First-principles data

Calculations on TiIn (P4/mmm) with PET-OMat-S (machine-learned potential) yield a ΔHf of -0.16 eV per atom.
Calculations on 2H-WS2 (P63/mmc) with LDA (remark: without LO-TO splitting) yield a maximum zone-center phonon frequency (no LO-TO splitting) of 442 cm^-1. As measured, WS2 (P63/mmc) has a highest zone-centre phonon of 438.3 cm⁻¹ (powder, 300 K, infrared reflectance).
With PBE, we obtain for monoclinic NbTa4TiC6 (Cm) (-3% uniaxial strain along [010]) a unit-cell edge length a of 10.55 Å, a b-axis length of 3.057 Å, a lattice parameter c of 8.935 Å, a volumetric mass density of 11.91 g/cc, an average nearest-neighbor distance of 2.198 Å and a minimum first-shell distance around C of 2.188 Å.
Calculations on orthorhombic Sr2Li2CTe (Pmn21) with PBEsol yield a longest center-to-vertex distance in the Te coordination polyhedron of 3.355 Å.
With PBEsol, we obtain for cubic SnN (Fm-3m) an elastic constant C44 of 48.05 GPa, a Poisson's ratio (Hill) of 0.353, a longitudinal wave velocity of the polycrystalline aggregate of 5.177 km/s, a S-wave velocity of the polycrystalline material of 2.466 km/s and an elastic Debye temperature θD of 341.5 K.
Calculations on cubic Co2V3Si (Fd-3m) with PBE yield an atomic volume of 12.3 Å³ per atom.
With PET-MAD-S 1.6 (machine-learned potential), we obtain for tetragonal ordered Ta0.5Nb0.5Te4 (P422) a ΔHf of -0.33 eV per atom.
Calculations on cubic trizinc diantimonide (Pn-3m) with PBEsol yield an atomic volume of 24.2 Å³ per atom.
With PBEsol, we obtain for rhombohedral GaInAl2O6 (R3) a unit-cell edge length a of 5.021 Å, a lattice parameter c of 13.34 Å, a volumetric mass density of 5.720 g/cc, an average nearest-neighbor distance of 1.911 Å, a minimum first-shell distance around In of 2.073 Å and a longest center-to-vertex distance in the In coordination polyhedron of 2.288 Å.
Calculations on monoclinic W2Nb2As3P5 (Cm) (+2% uniaxial strain along [010]) with PBEsol (remark: doubtful: the average over energy may be far from the value at the Fermi level itself, and can even change the other way) yield an electronic DOS in a window of about ±0.4 eV centered on the Fermi energy of 0.306 states/eV per atom.
Calculations on rock-salt zinc(II) oxide with PBEsol yield a ΔHf of -1.36 eV per atom. Experiment gives ZnO (wurtzite, P63mc) a formation enthalpy of -83.17 kcal/mol.
With TPSS, we obtain for monoclinic WTa3C4 (C2/c) (remark: doubtful: it includes the strain energy of another functional's geometry) a ΔHf of -0.46 eV per atom.